With r2SCAN meta-GGA, we obtain for Ga3MoO6 (Ia-3) a volume of 10.5 Å³ per atom.

Calculations on Hf2N2S (P-3m1) with r2SCANh yield a volume of 14.2 Å³ per atom.

With r2SCAN meta-GGA, we obtain for Ca2Ni3 (P4_332) a volume of 18.5 Å³ per atom.

With r2SCAN meta-GGA, we obtain for Cu3GaO6 (C2/m) a volume of 10.2 Å³ per atom.

Calculations on CsKCoH3 (Pnnm) with r2SCAN meta-GGA yield a volume of 24.0 Å³ per atom.

With HSE06 hybrid DFT, we obtain for Cr2Mo4O9 (P-3c1) a volume of 10.6 Å³ per atom.

Calculations on SnSiF (P2/c) with r2SCAN+rVV10 yield a volume of 20.7 Å³ per atom.

Calculations on Hf6FeTe2 (P-62m) with r2SCAN meta-GGA yield a volume of 20.4 Å³ per atom.

With r2SCAN meta-GGA, we obtain for Nb3CoC3 (P4/mmm) a volume of 11.4 Å³ per atom.

With r2SCAN+U, we obtain for MnFe2IrO6 (I2_12_12_1) a volume of 10.7 Å³ per atom.

With r2SCAN+U, we obtain for CaNiMoO6 (P-1) a volume of 12.4 Å³ per atom.

With r2SCAN meta-GGA, we obtain for Zn2Ga3Ge5 (P-3m1) a volume of 20.4 Å³ per atom.

Calculations on Ag2IrWO6 (P-1) with r2SCAN meta-GGA yield a volume of 13.7 Å³ per atom.

Calculations on Zn2In2Se5 (P3m1) with r2SCAN+rVV10 yield a volume of 24.9 Å³ per atom.

Calculations on Cu7MgRh6O14 (R-3) with r2SCAN meta-GGA yield a volume of 11.6 Å³ per atom.

With DFT (PBEsol), we obtain for V3In (Pm-3n) a volume of 14.7 Å³ per atom.

Calculations on CoGeS3 (P42/mnm) with r2SCAN meta-GGA yield a volume of 22.1 Å³ per atom.

With r2SCAN+U, we obtain for CuNiO2 (Cmcm) a volume of 9.7 Å³ per atom.

Calculations on V5Si3 (Pnma) with r2SCAN meta-GGA yield a volume of 13.3 Å³ per atom. Measurements on V5Si3 (I4/mcm) find a volume of 13.21 Å³/atom (diffraction).

Calculations on Sc3S4 (Cmmm) with r2SCAN meta-GGA yield a volume of 19.9 Å³ per atom.

With r2SCAN+rVV10, we obtain for SrTe (Cmcm) a volume of 35.5 Å³ per atom.

With r2SCAN+rVV10, we obtain for ZnGaPO (P2_1/c) a volume of 16.2 Å³ per atom.

Calculations on ordered Mg0.25Zn0.75O (I4/mmm) with r2SCAN meta-GGA yield a volume of 9.6 Å³ per atom.

Calculations on SrNd2ZnO5 (P4/ncc) (without spin polarization) with r2SCAN meta-GGA yield a volume of 14.3 Å³ per atom.

With r2SCAN meta-GGA, we obtain for Co3RhSi2 (P4/mmm) a volume of 11.4 Å³ per atom.

Calculations on LaMnF6 (P2_1/c) with r2SCAN+U yield a volume of 13.5 Å³ per atom.

Calculations on Ge3Se4 (Pm) with r2SCAN+rVV10 yield a volume of 25.5 Å³ per atom.

Calculations on MgHf2Ta2C2 (I4/mmm) with r2SCAN meta-GGA yield a volume of 15.6 Å³ per atom.

Calculations on ZrSnW3N6 (P-3) with r2SCAN+rVV10 yield a volume of 12.9 Å³ per atom.

With r2SCAN meta-GGA, we obtain for BiRh2O6 (Pnnm) a volume of 11.5 Å³ per atom.

With HSE06+D3, we obtain for Y2CoSnO6 (P21/c) a volume of 11.7 Å³ per atom.

With r2SCAN meta-GGA, we obtain for Sr2AuGaS4 (P4_2/mmc) (without spin polarization) a volume of 26.4 Å³ per atom.